First-principles data

* monoclinic HfO2 in P21/c, +1% biaxial strain in the (010) plane: HSE06@PBE calculated VBM–CBM gap 5.9 eV; vs experiment: unstrained HfO2 (monoclinic, P21/c): band gap 6.0 eV (approximate)
* GeSiCSn in Pmn21, uniaxial ε_[100] = +3%, ε_⊥ = 0: DFT-PBEsol (remark: doubtful) E(ε) − E(0) 9.443 meV/atom
* In2AlPAs2 in Imm2, +1.5% shear strain between [010] and [001]: rev-vdW-DF2 (remark: doubtful: the gap is so narrow that the bands may be inverted) effective mass of electrons 0.03 m0
* ZrTi3N4 in C2/m: DFT (LDA) calculated VBM–CBM gap 0.0 eV
* Ni: revPBE volume per atom 11 Å^3/atom; vs experiment: volume 10.94 Å³/atom (293 K, diffraction)
* HfZrO4 in P-4m2, +6.75% shear deformation between [001] and [110]: GW (G0W0 from PBE) calculated lowest direct band-gap energy E_dir 6.033 eV
* MoSe2, nanosheet, isotropic in-plane strain of -1%: GFN1-xTB (tight binding) calculated lowest direct band-gap energy E_dir 1.415 eV
* Ga5Al3As8 in P3m1, P3m1 configuration, 12% heteroatomic pairs: DFT-r2SCAN calculated VBM–CBM gap 1.0 eV
* δ-NbN: DFT-PBEsol (remark: doubtful) average v_F 8.446 10⁵ m/s
* Sr2ScNbO6 in I4/m, ε_[100] = +1.5%, uniaxial: WC (remark: doubtful) harmonic average of the effective mass of holes over crystal directions 2.053 m0
* Nb in Im-3m: CHGNet 0.3.0 (machine-learned potential) longitudinal wave speed c_L in a polycrystal 4.161 km/s, polycrystalline transverse sound velocity 1.076 km/s, Debye temperature from elastic constants 138.4 K; vs experiment: longitudinal speed of sound 5100 m/s, or 5.1 km/s (bcc, 293 K), transverse speed of sound 2.11 km/s (ultrasonic), Debye temperature 277 K (calorimetric, low-temperature specific heat)
* Ru3Co in Pmm2, same cell size and shape as Ru3Rh: revTPSS N(E) within ~0.2 eV of E_F 1.082 states/eV per atom, average v_F 3.679 10⁵ m/s, electron spin polarization in an energy window around E_F -1.57 %, maximum spin magnetic moment on a single atom 0.983 μ_B
* Sr2OI2 in Ibam, +0.5% biaxial strain parallel to (100): MACE-MPA-0 (machine-learned potential) volume per atom 33 Å^3/atom; vs experiment: unstrained Sr2OI2 (Ibam): volume 31.09 Å³/atom (173 K, diffraction)
* Sn6C5Ge in P3m1, at 8 GPa: PET-OMat-S (machine-learned potential) volume per atom 17 Å^3/atom
* KLaHfTiO6 in F-43m: DFT-PBEsol volume per atom 13 Å^3/atom
* rock-salt InTe, ε_[001] = -1%, uniaxial: PBE+D3(BJ) volume per atom 30 Å^3/atom; vs experiment: unstrained InTe (Fm-3m): volume 29.22 Å³/atom (diffraction)
* Be5S4Se in I-4m2: DFT (LDA) harmonic average of the effective mass of holes over crystal directions 0.426 m0, Hill shear modulus 69.64 GPa, VRH Young's modulus 170.5 GPa, elastic stiffness constant C11 208.4 GPa, elastic stiffness constant C12 31.94 GPa
* GdCuGa4 in Cmcm: PBE+U maximum spin magnetic moment on a single atom 6.920 μ_B
* ZrSnS2Se2, nanosheet: HSE03 E_vac − E_VBM 6.6 eV
* Ta3NbS7Se in P3m1, (0001)-plane biaxial strain: +3%, cell clamped out of plane: DFT (LDA) (remark: doubtful) N(E) within ~0.4 eV of E_F 0.687 states/eV per atom
* trigonal Te in P3221: HSE06@PBE calculated VBM–CBM gap 0.5 eV; vs experiment: band gap 0.32 eV (trigonal, quoted from earlier literature)
* Pb2STe in C2/m: DFT-r2SCAN (remark: doubtful) effective mass of electrons 0.15 m0
* ScP2S4Cl in P4/mmm: PET-MAD-S 1.6 (machine-learned potential) min. optical phonon freq. at Γ (imag. as negative) -224.1 cm⁻¹
* PbSnSeTe in P4/mmm, -1.5% biaxial strain in the (001) plane: DFT (LDA) calculated VBM–CBM gap 0.0 eV